Simulation summary

1. Ta4CuPtAl4 (Amm2): r²SCAN (remark: without LO-TO splitting) maximum zone-center phonon frequency (no LO-TO splitting) 360 cm^-1
2. Ti4V2C3 (P31m): PBEsol E_form -0.6 eV atom⁻¹
3. C54 TiGe2 (Fddd): GAM atomic volume 15 A^3/atom [experiment: volume = 15.97 Å³/atom (diffraction)]
4. GeSb2S4 (R-3m, No. 166): HSE06 theoretical E_gap 0.8 eV
5. KIF2 (P63/mmc, No. 194), (10-10) in-plane biaxial strain of -3%: LDA+SOC lowest zone-centre optic mode frequency (negative when imaginary) -46.21 cm^-1
6. NiRhSr (Imma, No. 74): vdW-DF3-opt1 atomic volume 17 A^3/atom
7. CaCd2Zn2Se5 (R3m): r²SCAN mh* (harmonic average over directions) 0.407 m_e
8. Ba2NH (barium nitride hydride) (P-3m1, No. 164): HISS+SOC lowest zone-centre optic mode frequency (negative when imaginary) 77.31 cm^-1
9. AuAg2RbS2 (C2/m, No. 12), (010) in-plane biaxial strain of +1.6%: optB88-vdW (remark: doubtful: it relaxed to a cell whose proportions differ from the given one's by over 8%) strain energy 1.005 meV per atom, ⟨σ∥⟩ (tension positive) 0.369 GPa
10. Bi6In3CaSr2 (C2/m, No. 12): SOGGA11 N(E) within ~0.4 eV of EF 0.462 states/eV per atom
11. Sc3Ru2Al (P4/mmm): rev-vdW-DF2 (remark: doubtful: it includes the strain energy of another functional's geometry) E_form -0.6 eV atom⁻¹
12. Hf6CNO (P312): HSE06 atomic volume 16 A^3/atom
13. NbZrC (P3m1): PET-MAD-S 1.6 (machine-learned potential) E_form -0.7 eV atom⁻¹
14. PtTa2 (I4/mcm, No. 140): r²SCAN mass density 17.56 g/cm^3, avg. NN distance rNN 2.688 Å, lattice parameter a 6.390 Å, unit-cell parameter c 5.161 Å, average distance from the Pt site to its 10 nearest neighbors 2.709 Å
15. WVNbTi (F-43m, No. 216): PBEsol atomic volume 15 A^3/atom
16. In5NAs3Sb (R3m): r²SCAN atomic volume 27 A^3/atom
17. Sr4P2ClBr (P2/m, No. 10): PBEsol lowest zone-centre optic mode frequency (negative when imaginary) 63.75 cm^-1, mean clamped-ion dielectric constant 5.618, polarization-averaged long-wavelength refractive index 2.370
18. Sn2CuAu2Ni (Immm, No. 71), ε_[001] = +1.5%, uniaxial: r²SCAN (remark: without LO-TO splitting) maximum zone-center phonon frequency (no LO-TO splitting) 183 cm^-1
19. VTaZnO6 (P1, No. 1): HLE16 (remark: doubtful) mh* (harmonic average over directions) 5.963 m_e
20. SnSc2MgO6 (R3, No. 146): MACE-MPA-0 (machine-learned potential) E_form -2.9 eV atom⁻¹
21. Nb5Ti (Cmmm, No. 65), at 10 GPa: HSE03 N(E) within ~0.2 eV of EF 1.177 states/eV per atom
22. BiSrBaI (R3m, No. 160): optB88-vdW electron effective mass m* 0.17 m_e
23. ordered Sc0.5Ga0.5N (Pmc21, No. 26), constrained to the ScAlN2 lattice: rev-vdW-DF2 (remark: doubtful: it relaxed to a cell whose proportions differ from the given one's by over 8%) theoretical direct band gap 2.409 eV
24. ZnHgCd2S4 (Pmm2, No. 25): r²SCAN atomic volume 24 A^3/atom
25. stishovite (SiO2) (P42/mnm): mBEEF atomic volume 8 A^3/atom [experiment: volume = 7.75 Å³/atom (diffraction)]
26. Bi2ZrCa (R-3m, No. 166), ε_[1-100] = +1.2%, uniaxial: HSE06 atomic volume 30 A^3/atom
27. GaIn2Y2N5 (R-3m, No. 166), (10-10) in-plane biaxial strain of -0.75%: CHGNet 0.3.0 (machine-learned potential) atomic volume 13 A^3/atom
28. Zr8RhNi3 (P422, No. 89): SevenNet-l3i5 (machine-learned potential) E_form -0.4 eV atom⁻¹
29. ZnMgSSe (R3m, No. 160), +3% (10-10) biaxial strain, out-of-plane dimension fixed: TASK theoretical direct band gap 2.999 eV
30. WZrHf2N4 (Pmm2, No. 25): PET-MAD-S 1.6 (machine-learned potential) lowest zone-centre optic mode frequency (negative when imaginary) 117.1 cm^-1
31. In4CuNi (P4/mmm, No. 123), at 3 GPa: LDA N(E) within ~0.2 eV of EF 0.346 states/eV per atom
32. C16 Zr2Rh: PET-OMAD-S (machine-learned potential) E_form -0.6 eV atom⁻¹